First-principles data

| crystal | symmetry | case | measured | method | remark | result |
|---|---|---|---|---|---|---|
| Sr5Bi2OS | P4/mmm | - | - | DFT (PBEsol) | - | elastic Debye temperature 238.7 K |
| Pb2MgSe3 (lead magnesium selenide) | Immm | biaxial ε∥ = +2%, (001) plane | - | r2SCAN meta-GGA | - | electron effective mass 0.21 electron masses |
| CmPt2 | Fd-3m | +0.5% [111] uniaxial strain | - | DFT (PBEsol) | doubtful | spin polarisation near the Fermi level -5.45 % |
| calcium acetylide | I4/mmm | biaxial ε∥ = +4.5%, (001) plane | unstrained CaC2 (I4/mmm): size of the birefringence = 0.05 (at 589 nm); unstrained CaC2 (tetragonal, I4/mmm): refractive index = 1.75 (at 589 nm, 298 K) | DFT (PBEsol) | - | lowest optical phonon at the zone centre (negative if imaginary) 160.3 cm⁻¹; mean electronic relative permittivity 3.956; long-wavelength refractive index (mean over directions) 1.989; birefringence (extraordinary less ordinary index) 0.281 |
| Mg-Au-Sn compound Mg4Au3Sn | R-3m | at the lattice parameters of Mg4Au3Ga | - | r2SCAN meta-GGA | - | mean distance to the nearest neighbour 2.753 Å; mean distance from the Sn site to its 14 nearest neighbours 3.058 Å |
| Pt-Mn compound PtMn | P4/mmm | biaxial ε∥ = +2%, (100) plane | unstrained PtMn (P4/mmm): c = 3.67 Å (powder) | DFT (PBEsol) | - | lattice constant c 3.771 Å; density 14.50 g/cm³; mean distance to the nearest neighbour 2.712 Å; shortest distance from Mn to its first shell of neighbours 2.712 Å; longest distance from Mn to its first shell of neighbours 2.797 Å; strain normal to the (100) plane -0.971 % |
| Sc6MgZnN2 (scandium magnesium zinc nitride) | R32 | - | - | MS-PBEl | doubtful: it includes the strain energy of another functional's geometry | formation energy -0.86 eV per atom |
| Li2MgCl4 (lithium magnesium chloride) | Cmmm | - | - | HSE06 hybrid DFT | - | volume 19.7 Å³ per atom |
| chalcopyrite silver aluminium selenide | - | - | - | mBEEF | - | electron effective mass 0.18 electron masses |
| Ir-Ni-Cu compound IrNi3Cu2 | P-3m1 | - | - | DFT (PBEsol) | - | lowest optical phonon at the zone centre (negative if imaginary) 94.97 cm⁻¹ |
| B4P3Bi | I-42m | - | - | r2SCAN meta-GGA | - | hole mass (harmonic mean over directions) 0.258 m_e; shear modulus (Hill average) 137.5 GPa; Young's modulus (Hill average) 312.5 GPa; elastic constant C11 291.9 GPa; elastic constant C12 66.94 GPa |
| sulphur | P4_12_12 | pressurized to 4 GPa | - | rev-vdW-DF2 | doubtful | density of states within about 0.2 eV of the Fermi level 0.478 states/eV per atom |
| V-Pt compound V5Pt | C2/m | - | - | HSE06 hybrid DFT | - | theoretical band gap 0.00 eV |
| hexagonal gadolinia | P-3m1 | - | Gd2O3 (Ia-3): volume = 15.80 Å³/atom (293 K, diffraction) | r2SCAN meta-GGA | - | volume 14.2 Å³ per atom |
| CrFe2ZnN | P4/mmm | - | - | AM05 | - | magnetic moment 0.67 μB per atom |
| Pb2Sn2S3Te | Pmm2 | -2.4% [100] uniaxial strain | - | BEEF-vdW | - | theoretical band gap 0.00 eV |
| InGa2BSb4 | R3m | - | - | r2SCAN meta-GGA | - | density of states within about 0.2 eV of the Fermi level 0.059 states/eV per atom; shear modulus (Hill average) 31.66 GPa; Young's modulus (Hill average) 79.82 GPa; elastic constant C11 95.21 GPa; elastic constant C12 34.92 GPa; elastic constant C13 28.85 GPa |
| TcPt3O6 (technetium platinum oxide) | Cmmm | biaxial ε∥ = -3%, (010) plane | - | r2SCAN meta-GGA | - | longest distance from O to its first shell of neighbours 2.566 Å; strain normal to the (010) plane 3.258 % |
| alpha-CF4 | C2/c | at 4 GPa | - | PBEsol+D3(BJ) | doubtful | hole mass (harmonic mean over directions) 7.061 m_e |
| GeZr2C2Sn | I-4m2 | - | - | PET-OMat-S (machine-learned potential) | - | formation energy 0.30 eV per atom |
| Ba-Ag-In-Ga compound Ba2Ag4In3Ga | P-4m2 | - | - | r2SCAN meta-GGA | - | lattice constant a 4.800 Å; lattice constant c 11.39 Å; density 7.087 g/cm³; mean distance to the nearest neighbour 2.966 Å; shortest distance from Ba to its first shell of neighbours 3.662 Å; longest distance from Ba to its first shell of neighbours 3.760 Å |
| V3Ge (vanadium germanide) | Pm-3n | at the lattice parameters of V3Sn | - | r2SCAN meta-GGA | - | density of states within about 0.2 eV of the Fermi level 1.475 states/eV per atom |
| Ti-Ni-Al compound Ti4NiAl5 | P4/mmm | - | - | DFT (PBEsol) | - | elastic constant C33 176.4 GPa; elastic constant C44 122.2 GPa; Poisson's ratio (Hill average) 0.255; longitudinal speed of sound in a polycrystal 7.282 km/s; transverse speed of sound in a polycrystal 4.178 km/s; elastic Debye temperature 560.8 K |
| Au5Cu3 | P4/mmm | - | - | r²SCAN+SOC | - | density of states within about 0.2 eV of the Fermi level 0.260 states/eV per atom |
| Ge3Sn8C | P3m1 | - | - | r2SCAN meta-GGA | - | lattice constant a 4.322 Å; lattice constant c 21.39 Å; density 5.660 g/cm³; mean distance to the nearest neighbour 2.557 Å; shortest distance from Sn to its first shell of neighbours 2.558 Å; longest distance from Sn to its first shell of neighbours 2.835 Å |
| Zr2Nb2CN | P3m1 | - | - | r2SCAN meta-GGA | - | density 7.179 g/cm³; mean distance to the nearest neighbour 2.226 Å; lattice constant a 3.199 Å; lattice constant c 10.29 Å; mean distance from the Zr site to its 3 nearest neighbours 2.288 Å |
| V-Cr-Co compound V4CrCo3 | P4/mmm | biaxial ε∥ = +1%, (001) plane | - | DFT (PBEsol) | - | density of states within about 0.2 eV of the Fermi level 1.007 states/eV per atom; spin polarisation near the Fermi level 51.02 %; largest spin moment on one atom 1.195 μB; energy relative to the unstrained cell 2.212 meV/atom; mean in-plane stress, positive in tension 3.083 GPa |
| Ag-Cu-Pt compound Ag2Cu4Pt | Imm2 | - | - | r2SCAN meta-GGA | - | volume 13.8 Å³ per atom |
| Mg2TaN3 (magnesium tantalum nitride) | C2/c | +0.75% [010] uniaxial strain | - | HSE06 hybrid DFT | - | lattice constant a 9.435 Å; lattice constant b 6.199 Å; lattice constant c 5.660 Å; density 6.145 g/cm³; mean distance to the nearest neighbour 2.007 Å; shortest distance from N to its first shell of neighbours 1.918 Å |
| Ba2SrWSe6 (barium strontium tungsten selenide) | C2/m | - | - | r2SCAN meta-GGA | - | theoretical band gap 0.24 eV |
| Rb4TeSSe4 | Cm | biaxial ε∥ = +1.6%, (100) plane | - | MACE-MPA-0 (machine-learned potential) | - | volume 37.7 Å³ per atom |
| GeIrF6 | P3 | - | - | SevenNet-0 (machine-learned potential) | doubtful: the cells may differ in a second way, such as a distortion that only some of them made, so their differences needn't come from the stated change | energy relative to the R-3 order 2.046 meV/atom |